Eu2PBr (R-3m) by r²SCAN+rVV10 => E_f -1.83 eV atom⁻¹
AcNiGe2 (I41/amd), (114) surface, no spin by r2SCAN => specific surface energy 1.05 J/m2
thulium copper germanide (TmCuGe) (P6_3mc, no. 186) by r2SCAN (remark: 4f levels left out) => calculated electronic band gap 0.00 eV
Rb2ZrO3 (C2/m) by r²SCAN+rVV10 => net magnetic moment μ 0.00 μ_B/atom
palladium thorium selenide (Pd3ThSe4) (Pm-3n, no. 223) by r²SCAN+rVV10 => volumetric elastic modulus 101 GPa, G 20 GPa, Young's modulus 57 GPa
MAB phase AlB2Mo2 by r2SCAN => net magnetic moment μ 0.00 μ_B/atom
PbF4 (lead tetrafluoride) (I4/mmm, no. 139) by optB86b-vdW => mean atomic volume 15.0 Å3/atom; vs experimental value: volume = 14.48 Å³/atom (diffraction)
lanthanum magnesium germanide (La3Mg4Ge4) (Immm, no. 71) by r2SCAN => net magnetic moment μ 0.06 μ_B/atom